Calculated properties

| compound | symmetry | theory | V/N [Å³/atom] | experiment |
|---|---|---|---|---|
| Li3Ce2US6 | C2/m | DFT (r2SCAN) | 22.3 | - |
| ZnThN2 | R-3m | DFT (r2SCAN) | 18.2 | - |
| Rb2Np2Se5 | Cmce | r2SCAN+rVV10 | 29.0 | - |
| SrAg2In | P63/mmc | DFT (r2SCAN) | 26.1 | - |
| MgTiIrPt | I-4m2 | DFT (r2SCAN) | 15.0 | - |
| CsGaS3 | P21/c | r2SCAN+rVV10 | 28.2 | - |
| LaTm3S6 | P21/m | DFT (r2SCAN) | 23.2 | - |
| RbCdAuS2 | Pcca | r2SCAN+rVV10 | 26.6 | volume = 27.03 Å³/atom (diffraction) |
| BeIBr | Ima2 | r2SCAN+rVV10 | 30.6 | - |
| Rb2AgPbF6 | I4/m | DFT (r2SCAN) | 18.6 | - |
| BaRh6Si4 | P-6m2 | DFT (r2SCAN) | 15.1 | - |
| K2RhTe3O12 | R-3m | DFT (r2SCAN) | 14.2 | - |